How well do first-principles methods describe tetragonal Mn2RhSn (I-4m2)?

Net moment: calculated: r²SCAN 0 μB/atom; r2SCAN+rVV10 0 μB/atom; GGA-PBE 0.177 μB/atom | measured: 0.4925 μB (saturation moment per atom, inverse tetragonal Heusler, 1.8 K, SQUID magnetometry)